Task: estimate the PBE+D3(BJ) result for PdNiTe4 (P2/m) (-3% biaxial strain in the (001) plane).
Answer: cell volume per atom 22.1 Å³/atom

Q: What does PBEsol give for InIr (Pm-3m, #221) (remark: doubtful: the cell is unstable against strain in DFT)?
A: The elastic stiffness coefficient c11 is 167.7 GPa, the elastic stiffness coefficient c12 is 217.3 GPa and the elastic stiffness coefficient c44 is 93.01 GPa.

Q: What does r2SCAN+D3(BJ) give for GeSSe (P3m1) (remark: doubtful: the gap is so narrow that the bands may be inverted)?
A: The harmonic mean of the directional hole effective masses is 0.500 mₑ.

Task: estimate the PBEsol result for CrTiNbN₃ (P-3m1, #164).
Answer: a 3.008 Å, length of lattice vector c 14.41 Å, D_calc 6.903 g/cm^3, average nearest-neighbour interatomic distance 2.096 Å, shortest bond length from N to its first coordination sphere 2.053 Å and maximum first-shell bond length around nitrogen 2.177 Å

Task: estimate the r²SCAN result for W₂O₃Se₃ (Cmm2, #35) (at the lattice parameters of W₂O₃S₃).
Answer: density of states N(E) averaged over approximately EF ± 0.2 eV 0.035 states/eV per atom

Q: What does r²SCAN give for gallium(III) arsenide (P6₃/mmc, #194)?
A: The E_f is 0.00 eV atom⁻¹.
Experiment gives GaAs (F-43m) a formation enthalpy of -17 kcal/mol (298 K).

Task: estimate the r2SCANh result for Ge₄SSeTe₂ (Pm, #6) (Pm atomic arrangement with 17% mixed pairs).
Answer: calculated E_gap 0.81 eV

Q: What does PET-OMAD-S (machine-learned potential) give for SiSn (P6₃/mmc, #194)?
A: The bulk modulus B is 67 GPa.

Q: What does PBEsol give for stannite Cu₂HgGeS₄ (I-42m, #121) ((001) plane strained biaxially by -2%)?
A: The cell volume per atom is 19.2 Å³/atom.
In experiments on unstrained Cu2HgGeS4 (I-42m), the volume is 19.84 Å³/atom (diffraction).

Task: estimate the PET-OMat-S (machine-learned potential) result for NiAg₃ (Pm-3m, #221).
Answer: E_f 0.17 eV atom⁻¹

Task: estimate the PBE result for OsFeNi₆ (C2/m, #12) ((001) biaxial strain, ε∥ = +3%, ε⊥ = 0).
Answer: density of states N(E) averaged over approximately EF ± 0.2 eV 1.245 states/eV per atom, spin polarization P close to the Fermi level -17.79 %, largest local spin magnetic moment μ_spin 3.024 μB, energy relative to the unstrained structure 29.47 meV/atom and average in-plane normal stress (+ tensile, − compressive) 12.66 GPa

Q: What does PET-OMAD-S (machine-learned potential) give for MgGeC₂N₄ (C2/m, #12)?
A: The arithmetic mean of the Voigt and Reuss shear moduli is 36.10 GPa and the Young's modulus (Voigt–Reuss–Hill average) is 96.14 GPa.

Q: What does PBEsol+SOC give for Al4TeSeS2 (Pm) (remark: doubtful: it includes the strain energy of another functional's geometry)?
A: The E_f is -0.58 eV atom⁻¹.

Q: What does PET-OMat-S (machine-learned potential) give for K2NiF4-type Sr₂MoO₄ (+2.4% uniaxial deformation along [100])?
A: The cell volume per atom is 15.0 Å³/atom.

Q: What does GW (G₀W₀@PBE) give for orthorhombic perovskite potassium niobium oxide (Amm2 starting geometry)?
A: The calculated E_gap is 3.48 eV.

Task: estimate the r2SCAN+rVV10 result for PtSnWSe₆ (P3m1, #156) (under 2 GPa) (remark: doubtful).
Answer: density of states N(E) averaged over approximately EF ± 0.2 eV 0.167 states/eV per atom